Simulation summary

## monoclinic Ga2TiO5 [C2/c], +0.8% uniaxial strain along [010]
GGA-PBE results
longest distance from O to its first shell of neighbours: 2.128 Å
mean transverse strain: -0.279 %

## tetragonal ordered EuCd0.5Zn0.5 [P4/mmm], at 3 GPa
GGA-PBEsol results
remark: doubtful
density of states within about 0.2 eV of the Fermi level: 1.426 states/eV per atom
spin polarisation near the Fermi level: 66.99 %

## InGaNSb [P3m1], -2% biaxial strain in the (0001) plane
GGA-PBEsol results
density of states within about 0.2 eV of the Fermi level: 0.254 states/eV per atom
mean in-plane stress, positive in tension: -2.417 GPa

## hcp Cd [P63/mmc], +1.5% uniaxial strain along [11-20]
GGA-PBEsol results
calculated band gap: 0.0 eV
experimental value: unstrained Cd (P63/mmc): band gap 0 eV (a metal, no gap)

## InScAl2S6 [Cm]
LDA results
remark: doubtful
mean electron effective mass: 0.67 electron masses

## CrVS4 [P-6m2], +0.75% biaxial strain in the (0001) plane
LDA (VWN) results
density of states within about 0.2 eV of the Fermi level: 0.510 states/eV per atom
largest spin moment on one atom: 0.000 μB

## orthorhombic DyFeAl [Amm2]
GGA-PBE results
volume: 18 Å³ per atom

## Cu6AlGe [Pmm2], -2% biaxial strain in the (100) plane
r²SCAN results
density of states within about 0.2 eV of the Fermi level: 0.263 states/eV per atom
energy relative to the unstrained cell: 9.054 meV/atom
mean in-plane stress, positive in tension: -6.304 GPa

## Ti4AlSi3 [Pm], -1.6% biaxial strain in the (010) plane
LAK results
density of states within about 0.2 eV of the Fermi level: 0.496 states/eV per atom

## hcp Hf [P63/mmc]
r²SCAN results
remark: doubtful
mean Fermi velocity: 4.286 10⁵ m/s

## orthorhombic ZrAs2 [Pnma]
r²SCAN results
remark: doubtful: it includes the strain energy of another functional's geometry
formation energy: -1.0 eV per atom

## tetragonal Ti2PtZn [P4/mmm]
MACE-MPA-0 (machine-learned potential) results
volume: 16 Å³ per atom

## monoclinic HfSn2N4 [Pm]
HSE06@PBE results
calculated smallest direct gap: 1.657 eV

## trigonal TiSn2Te6 [P-3m1]
r2SCAN+rVV10 results
density of states within about 0.2 eV of the Fermi level: 0.489 states/eV per atom

## tetragonal ZnCu2P2 [I4/mmm]
GGA-PBEsol results
density of states within about 0.2 eV of the Fermi level: 0.312 states/eV per atom
Drude plasma energy (mean over directions): 6.016 eV
Drude plasma energy (in the basal plane): 6.563 eV
Drude plasma energy (along c): 4.738 eV
resistivity times mean free path, ρλ (mean over directions): 10.89 10⁻¹⁶ Ω m²
resistivity times mean free path, ρλ (in the basal plane): 9.237 10⁻¹⁶ Ω m²

## monoclinic InHgAsS3 [Cc], -0.75% biaxial strain in the (001) plane
GGA-PBE results
calculated smallest direct gap: 0.922 eV

## monoclinic HfSn2GeO8 [Cm]
GGA-PBE results
formation energy: -2.0 eV per atom

## rocksalt NaH, -2.25% biaxial strain in the (001) plane, other dimensions held
GGA-PBEsol results
energy relative to the unstrained cell: 2.954 meV/atom
mean in-plane stress, positive in tension: -1.546 GPa

## pyrochlore Cd2Sb2O7
GGA-PBEsol results
calculated smallest direct gap: 0.690 eV

## monoclinic Sc3InAl2N6 [Cm], -1.5% biaxial strain in the (001) plane
GGA-PBEsol results
remark: doubtful
static dielectric constant: 35

## trigonal Al2GaP2As [P3m1], +2% uniaxial strain along [11-20]
GGA-PBE results
mean transverse strain: -0.478 %

## orthorhombic PbRuO3 [Imma]
HSEsol results
largest spin moment on one atom: 1.084 μB

## rocksalt SiC, +3.6% uniaxial strain along [111]
GGA-PBE results
density of states within about 0.2 eV of the Fermi level: 0.165 states/eV per atom
mean Fermi velocity: 5.876 10⁵ m/s
uniaxial stress, positive in tension: 21.96 GPa

## monoclinic ordered Zr0.5Hf0.5Si0.5Ge0.5 [Pm]
RPBE results
formation energy: -0.7 eV per atom

## monoclinic ordered In0.5GaAl0.5O3 [Cm]
GGA-PBEsol results
mean electron effective mass: 0.24 electron masses

## monoclinic CoAu2Ag [C2/m], +1.6% uniaxial strain along [100]
GGA-PBEsol results
density of states within about 0.2 eV of the Fermi level: 1.028 states/eV per atom
mean Fermi velocity: 2.759 10⁵ m/s
spin polarisation near the Fermi level: -70.44 %
largest spin moment on one atom: 1.746 μB
energy relative to the unstrained cell: 1.311 meV/atom
uniaxial stress, positive in tension: 1.624 GPa

## rhombohedral LiNbS3 [R3c]
GGA-PBE results
hole mass (harmonic mean over directions): 0.774 m_e

## α-Ga4GeO8
MACE-MPA-0 (machine-learned potential) results
volume: 11 Å³ per atom
experimental value: volume 10.84 Å³/atom (diffraction)

## monoclinic WSSe [Cm], -1.5% uniaxial strain along [010]
PET-OMAD-S+D3(BJ) (machine-learned potential) results
volume: 18 Å³ per atom

## monoclinic ordered Ge0.125Si0.875C [Pm], on the lattice of SnSi7C8
HSE06@PBE results
calculated band gap: 2.9 eV

## ZnS [P3m1]
PBE+D3(BJ) results
formation energy: -0.5 eV per atom
experimental value: ZnS (sphalerite, F-43m): formation enthalpy -205.98 kJ/mol, or -1.0674 eV/atom (298.15 K)

## Ge3Si3N8 [P-6], +0.8% biaxial strain in the (0001) plane
GGA-PBEsol results
lattice constant a: 7.896 Å
lattice constant c: 2.984 Å
density: 4.268 g/cm³
mean distance to the nearest neighbour: 1.772 Å
shortest distance from Si to its first shell of neighbours: 1.745 Å
longest distance from Si to its first shell of neighbours: 1.759 Å